First-principles data

Q: What does rMS-RPBEl give for cubic RhSi<sub>2</sub> (space group No. 225) (on the lattice of RhGe2)?
A: The D(E) averaged from about 0.2 eV below to about 0.2 eV above E<sub>F</sub> is 0.373 states/eV per atom and the ⟨v<sub>F</sub>⟩ is 7.568 10⁵ m/s.

Q: What does GGA-PBEsol give for Mo3MnIr4 (space group Cmmm) (on the lattice of V3MnIr4)?
A: The D(E) averaged from about 0.2 eV below to about 0.2 eV above E<sub>F</sub> is 0.595 states/eV per atom, the spin polarization near the Fermi level is 6.78 % and the largest on-site spin moment is 1.739 μB.

Task: estimate the rVV10 result for monoclinic C<sub>10</sub>H<sub>10</sub>F<sub>6</sub>ClN<sub>2</sub>P (space group No. 12) (+3% shear strain between [100] and [010]) (remark: doubtful).
Answer: electron band mass 3.75 m₀

Q: What does TASK give for high-pressure clinoenstatite (MgO<sub>3</sub>Si)?
A: The calculated E<sub>g</sub>^dir is 7.422 eV.
Experimentally, MgO3Si (enstatite, Pbca) has a band gap of 8.8 eV (300 K, normal-incidence specular reflectance).

Q: What does r2SCAN+SOC give for tetragonal Br<sub>5</sub>ClCrCs<sub>2</sub> (space group No. 107) (-2.4% biaxial strain in the (001) plane)?
A: The calculated band gap is 0.00 eV.

Q: What does r²SCAN give for Pb2Hf7O16 (space group R-3) (+5.4% shear strain between [1-100] and [0001])?
A: The strain energy per atom is 11.29 meV/atom and the tangential stress is 5.314 GPa.

Task: estimate the EV93 result for TaMnSe5 (space group P21/m) (+1.5% uniaxial strain along [010]) (remark: not the ground state).
Answer: D(E) averaged from about 0.4 eV below to about 0.4 eV above E<sub>F</sub> 0.301 states/eV per atom, spin polarization near the Fermi level 60.47 % and largest on-site spin moment 3.621 μB

Task: estimate the MGGAC result for tetragonal AuBaGaZn<sub>2</sub> (space group No. 107).
Answer: D(E) averaged from about 0.2 eV below to about 0.2 eV above E<sub>F</sub> 0.490 states/eV per atom

Q: What does HSE give for orthorhombic AlBa<sub>3</sub>O<sub>6</sub>Sc (space group No. 65)?
A: The calculated band gap is 2.84 eV.

Q: What does GGA-PBEsol give for orthorhombic Al<sub>2</sub>Ga<sub>3</sub>InN<sub>6</sub> (space group No. 21) (-3% biaxial strain in the (001) plane, other dimensions held)?
A: The lowest optical-branch frequency at the BZ center (negative for an imaginary mode) is 144.5 cm-1, the ε<sub>∞</sub> (isotropic average) is 5.552 and the directionally averaged long-wavelength refractive index is 2.356.

Task: estimate the r²SCAN result for tetragonal O<sub>6</sub>PbSrTi<sub>2</sub> (space group No. 123).
Answer: volume per atom 12.1 Å3/atom

Q: What does RPA@r2SCAN give for monoclinic ordered Hf<sub>0.5</sub>Zr<sub>0.5</sub>S<sub>1.5</sub>Se<sub>0.5</sub> (space group No. 8)?
A: The formation enthalpy is -1.74 eV/atom.

Task: estimate the MACE-MPA-0 (machine-learned potential) result for orthorhombic Ba<sub>3</sub>Ga<sub>2</sub>Ge<sub>2</sub> (space group No. 71) (remark: without LO-TO splitting).
Answer: highest optical phonon frequency at Γ 179 cm-1

Q: What does PBEsol+SOC give for KNp2Te6 (space group Immm) (remark: doubtful: the average over energy may be far from the value at the Fermi level itself, and can even change the other way)?
A: The D(E) averaged from about 0.2 eV below to about 0.2 eV above E<sub>F</sub> is 1.492 states/eV per atom.

Q: What does r²SCAN give for Cd2B2SiO7 (space group P-421m)?
A: The calculated E<sub>g</sub>^dir is 3.880 eV.

Task: estimate the r²SCAN result for orthorhombic RhSn<sub>2</sub> (space group No. 62).
Answer: volume per atom 20.2 Å3/atom
As measured, RhSn2 (I4/mcm) has a volume of 19.25 Å³/atom (diffraction).

Q: What does r²SCAN give for orthorhombic PdS<sub>2</sub> (space group No. 58) (+1.2% biaxial strain in the (100) plane)?
A: The D(E) averaged from about 0.2 eV below to about 0.2 eV above E<sub>F</sub> is 0.536 states/eV per atom, the strain energy per atom is 2.104 meV/atom and the mean in-plane normal stress in the tension-positive convention is 1.523 GPa.

Q: What does M05 give for monoclinic As<sub>5</sub>BGa<sub>2</sub>In<sub>2</sub> (space group No. 8) (+2% uniaxial strain along [100])?
A: The calculated E<sub>g</sub>^dir is 1.421 eV.

Q: What does MACE-MPA-0 (machine-learned potential) give for tetragonal Ag<sub>2</sub>Au<sub>2</sub>Ga (space group No. 127) (-1% uniaxial strain along [110])?
A: The strain energy per atom is 0.401 meV/atom and the σ<sub>uniaxial</sub> (tensile > 0) is -0.670 GPa.

Q: What does r²SCAN give for orthorhombic Ag<sub>2</sub>PbS<sub>4</sub>Sn (space group No. 23)?
A: The electron band mass is 0.44 m₀.

Q: What does rVV10 give for rhombohedral Fe<sub>2</sub>Sb<sub>3</sub> (space group No. 167) (+1.5% biaxial strain in the (0001) plane) (remark: doubtful: the run may have ended in a false, metastable or unconverged electronic or spin state)?
A: The MAE per atom (> 0 for easy axis) is 0.067 meV/atom and the MCA energy density (+ easy axis, − easy plane) is 0.524 MJ/m³.

Task: estimate the r2SCAN+rVV10 result for WOCl2 (space group C2/m) (at 3 GPa).
Answer: cell length a 12.18 angstrom, b 3.774 angstrom, lattice parameter c 6.373 angstrom, mass density 6.376 g/cm³, mean nearest-neighbour distance 2.154 angstrom and minimum first-shell coordination distance d<sub>min</sub> of W 1.889 angstrom
When WOCl2 (monoclinic) at ambient pressure is measured, the density is 5.92 g/cm³.

Task: estimate the MGGAC result for trigonal CInNbTa (space group No. 164).
Answer: D(E) averaged from about 0.2 eV below to about 0.2 eV above E<sub>F</sub> 0.393 states/eV per atom

Task: estimate the r²SCAN result for cubic CoGaRuZr (space group No. 216).
Answer: volume per atom 14.5 Å3/atom